Computed values

Task: estimate the vdW-DF3-opt2 result for Nb3Te4 (P6_3/m).
Answer: cell volume per atom 25.9 Å^3/atom
In the lab, Nb3Te4 (P63/m) shows a volume of 25.69 Å³/atom (diffraction).

Task: estimate the DFT-HSE06 result for Zr2HfBa3O9 (P-3m1) (remark: without LO-TO splitting).
Answer: highest phonon wavenumber at q = 0 (without LO–TO splitting) 795 cm-1

Q: What does DFT-r2SCAN give for spinel MgV2O4 (Fd-3m) (+3% biaxial strain in the (001) plane, other dimensions held) (remark: not the ground state; doubtful: the result may have an error that comes from the set-up or the analysis)?
A: The minimum optical phonon frequency ω_min at the Γ point (imaginary modes negative) is -1459 cm-1.

Q: What does DFT-r2SCAN give for CuAu2SbSe4 (I-42m) (at a pressure of 2 GPa)?
A: The cell volume per atom is 24.7 Å^3/atom.

Q: What does DFT (LDA) give for Mg4Ba2P2SbAs (I4mm)?
A: The cell volume per atom is 28.8 Å^3/atom.

Q: What does DFT-r2SCAN give for Be2Zn3CdSe3STe2 (P1)?
A: The avg. distance from S to its 4 NNs is 2.322 angstrom.

Q: What does v2-sregTM give for SnCu2GeO6 (Pmm2) (remark: not the ground state)?
A: The maximum local spin moment is 0.665 μB.

Q: What does DFT-PBEsol give for Cd2MnS3 (P63mc) (remark: not the ground state; without LO-TO splitting)?
A: The highest phonon wavenumber at q = 0 (without LO–TO splitting) is 322 cm-1.

Task: estimate the PET-OMat-S (machine-learned potential) result for AlScN2 (P4/mmm) (at a pressure of 3 GPa).
Answer: cell volume per atom 10.1 Å^3/atom

Task: estimate the OFR2 result for CaSr2 (I4/mmm).
Answer: cell volume per atom 49.6 Å^3/atom

Task: estimate the rSCAN result for HfSnO3 (R-3c).
Answer: calculated E_gap 2.38 eV

Q: What does DFT-PBEsol give for GaCdSbS (R3m) (remark: doubtful: it relaxed to a cell whose proportions differ from the given one's by over 8%)?
A: The max. Γ phonon freq. (computed cell) is 303.3 cm-1.

Q: What does DFT-PBEsol give for high-pressure orthorhombic FeP4?
A: The cell volume per atom is 13.7 Å^3/atom.
In the lab, FeP4 (C2221) shows a volume of 14.13 Å³/atom (diffraction).

Q: What does DFT (LDA) give for Sn2NiCo (P-3m1)?
A: The near-Fermi-level density of states (DOS, window half-width ≈ 0.2 eV) is 0.584 states/eV per atom and the average vF is 5.785 10⁵ m/s.

Q: What does HSEsol give for VMgGe (P4/nmm) (at a pressure of 4 GPa)?
A: The near-Fermi-level density of states (DOS, window half-width ≈ 0.2 eV) is 0.414 states/eV per atom.

Task: estimate the DFT-PBEsol result for theta-Al2O3 (at a pressure of 6 GPa).
Answer: minimum optical phonon frequency ω_min at the Γ point (imaginary modes negative) 184.1 cm-1, orientation-averaged phonon thermal conductivity at 300 K 41.13 W/m·K and directionally averaged lattice thermal conductivity at 300 K without isotope scattering 41.21 W/m·K
In experiments on Al2O3 (R-3c) at ambient pressure, the thermal conductivity is 30 W/(m K) (300 K).

Q: What does DFT-r2SCAN give for GaRhSr (P4/nmm)?
A: The near-Fermi-level density of states (DOS, window half-width ≈ 0.2 eV) is 0.235 states/eV per atom.

Task: estimate the DFT-r2SCAN result for Y4SeS5 (Cm).
Answer: cell volume per atom 26.4 Å^3/atom

Task: estimate the PET-OMat-S (machine-learned potential) result for ScZn2Ga (P4/mmm).
Answer: B0 75 GPa

Q: What does DFT-PBEsol give for Al3ZnY2 (P6_3/mmc) (remark: without LO-TO splitting)?
A: The highest phonon wavenumber at q = 0 (without LO–TO splitting) is 372 cm-1.

Q: What does DFT-r2SCAN give for Si2GeSn (Fmm2) (uniaxially strained by +1% along [001])?
A: The energy relative to the unstrained structure is 0.694 meV/atom and the applied uniaxial stress (σ > 0 for tension) is 0.927 GPa.

Q: What does DFT-PBEsol give for Ge7Sn3 (Imm2) (remark: without LO-TO splitting)?
A: The highest phonon wavenumber at q = 0 (without LO–TO splitting) is 257 cm-1.

Q: What does SevenNet-0 (machine-learned potential) give for WNbGe2Si2 (Cm)?
A: The formation enthalpy is -0.29 eV atom⁻¹.

Q: What does RS-DDH give for CdPb3Se2Te2 (R3m)?
A: The calculated E_gap is 0.92 eV.

Q: What does PBEsol+SOC give for Cd3MnO4 (Pmmm) (remark: not the ground state)?
A: The near-Fermi-level density of states (DOS, window half-width ≈ 0.2 eV) is 0.148 states/eV per atom, the maximum local spin moment is 4.378 μB and the largest single-atom μ_orb (magnitude) is 0.002 μB.

Q: What does DFT-r2SCAN give for Al3NPAs (Imm2) (under biaxial strain of -2% in the (001) plane)?
A: The cell volume per atom is 16.8 Å^3/atom.

Task: estimate the r²SCAN+rVV10 result for Pb2TeCl2 (C2/m).
Answer: max. Γ phonon freq. (computed cell) 177.1 cm-1

Task: estimate the DFT-PBEsol result for Ga2InBSb4 (Pm) (under biaxial strain of +2% in the (001) plane) (remark: without LO-TO splitting).
Answer: highest phonon wavenumber at q = 0 (without LO–TO splitting) 480 cm-1

Task: estimate the DFT-HSE06 result for AuPtPd2 (P4/mmm) (remark: without LO-TO splitting).
Answer: highest phonon wavenumber at q = 0 (without LO–TO splitting) 202 cm-1

Q: What does DFT-PBEsol give for SrO3 (Aea2) (remark: without LO-TO splitting)?
A: The highest phonon wavenumber at q = 0 (without LO–TO splitting) is 916 cm-1.

Task: estimate the DFT-r2SCAN result for AgNi4 (C2/m).
Answer: near-Fermi-level density of states (DOS, window half-width ≈ 0.4 eV) 1.083 states/eV per atom, electron spin polarization in an energy window around EF -71.90 % and maximum local spin moment 0.826 μB

Q: What does DFT-PBEsol give for HgAg2SiSe4 (Pmn2_1)?
A: The formation enthalpy is -0.24 eV atom⁻¹.